P4/nmm BiOF(001) on Fm-3m GeTe(100); r²SCAN+rVV10 with HSE06 band edges (remark: this method missed its lab check); conduction-band edge of BiOF above that of GeTe: 0.62 eV
monoclinic CaV₂O₆ (C2/m, no. 12), on the r2SCAN structure; evGW0; calculated energy band gap: 5.5 eV
monoclinic LaVO₄, on the r2SCAN structure; G0W0 from r²SCAN, plus r²SCAN's shift by spin-orbit coupling; calculated energy band gap: 5.5 eV; vs experimental value: band gap 3.5 eV (monoclinic monazite, powder)
monoclinic MgCoP₄O₁₂ (C2/c, no. 15), at 600 K; r²SCAN+U; a-axis phonon thermal conductivity κ_ph: 1.5 W/(m·K); lattice thermal conductivity along [010]: 1.9 W/(m·K); phonon thermal conductivity parallel to c: 1.5 W/(m·K)
cubic CsPbBr₃(100) on top of orthorhombic YF₃(010); r²SCAN+rVV10 with HSE06 band edges (remark: this method missed its lab check); conduction-band edge of CsPbBr₃ above that of YF₃: -4.10 eV
orthorhombic Ti₃CoC (Cmcm, no. 63); r²SCAN + SOC; orbital moment μ_L of Co for b-axis magnetisation: 0.036 μB
cubic YCu₆O₈Cl (Fm3̄m, no. 225); DFT (r2SCAN); paramagnetic Curie temperature θ_p: 89 K
monoclinic Al(OH)₂Cl·2H₂O (C2/c, no. 15), holes; HSE06 + SOC (remark: The holes are so heavy that they may hop rather than move in bands, which the calculation assumes); thermoelectric power at 600 K and a carrier density of 1e+18 cm⁻³: 876 μV K⁻¹; thermoelectric power at 600 K and a carrier density of 1e+19 cm⁻³: 678 μV K⁻¹; thermoelectric power at 600 K and a carrier density of 1e+20 cm⁻³: 480 μV K⁻¹; thermoelectric power at 600 K and a carrier density of 1e+21 cm⁻³: 281 μV K⁻¹
rhombohedral Ra₂AmTaO₆ (R3̄, no. 148); DFT (r2SCAN); effective mass of conduction electrons within the a–b plane: 3.8 m0; electron mass parallel to the c-axis: 3.4 m0
tetragonal Sc₂AuSi₂ (P4/mbm, no. 127); DFT (r2SCAN); magnitude of the Au quadrupole coupling constant: 54.0 MHz; highest NQR transition frequency for Au: 27.0 MHz; EFG asymmetry parameter η at the Si site: 0.40
Bi(0001) on ThO2(110) (fluorite structure); r²SCAN+rVV10; interfacial separation: 2.61 Å
orthorhombic BaCa₂Ir (Cmcm, no. 63), 193Ir Mössbauer effect; r²SCAN+rVV10; electric quadrupole splitting at the iridium nucleus: -2.23 mm/s; EFG tensor eigenvalue V_zz for Ir: -14.0 ×10²¹ V/m²; EFG asymmetry parameter η at the Ir site: 0.46